DFT results

1. BaCu2O2 (I41/amd): mBEEF average volume per atom 17 A^3/atom; vs measured: volume = 16.48 Å³/atom (diffraction)
2. tetragonal RhVTi2 (P4/mmm, No. 123): HSE06 bulk modulus 188 GPa
3. monoclinic GaCl2I (C2/m, No. 12), pressurized to 3 GPa: DD-RSH-CAM theoretical minimum vertical band gap 5.363 eV
4. orthorhombic ordered Al1.5Ga0.5SbBi (Fmm2, No. 42), ε_[010] = -1%, uniaxial: PET-OMat-S (machine-learned potential) softest optical mode frequency at q = 0 (negative if unstable) 50.56 cm-1
5. tetragonal ZnCaSi (I41md, No. 109): r2SCAN average volume per atom 21 A^3/atom
6. orthorhombic ZnCa2O3 (Pnma, No. 62): HSE06 theoretical minimum vertical band gap 4.672 eV
7. monoclinic MoWZrN2 (Cc, No. 9): vdW-DF-cx D(E) averaged from about 0.2 eV below to about 0.2 eV above EF 0.435 states/eV per atom
8. hexagonal VTa2C (P63/mmc, No. 194): r²SCAN+D3(BJ) average volume per atom 14 A^3/atom